Computed values

Hf<sub>2</sub>Ti<sub>3</sub>C<sub>4</sub> (C2/m); the bands' velocities (r2SCAN, with PBEsol's spin-orbit correction); plasma frequency (r2SCAN, with any SOC correction) 3.49 eV
Mg2Hg2OF6 (Fd-3m); HSE06; calculated direct gap E<sub>g</sub>^dir 2.93 eV
Bi<sub>2</sub>FeO<sub>6</sub> (C2/c); HSE06; calculated band gap 1.9 eV
Co<sub>2</sub>Ni<sub>4</sub>Cu (I4/mmm); r²SCAN; maximum magnetic moment on an individual atom 2.01 μB; μ_0M_s 0.99 T; absolute spin polarisation at the Fermi level 62 %; lowest energy among non-FM spin configurations, referenced to FM 5 meV per magnetic atom
Sc<sub>2</sub>SbS (Pnma), (101) facet; r2SCAN+rVV10; WF 3.8 eV
NbO(PO4) (P4/n); r²SCAN; mean atomic volume 12 Å3/atom; vs experiment: volume 11.97 Å³/atom (298 K, diffraction)
HgSiN<sub>2</sub> (Pna2<sub>1</sub>); r²SCAN; magnetic moment per atom 0.0 μ_B/atom
Y3CoO6 (Cmc21); r²SCAN; mean atomic volume 13 Å3/atom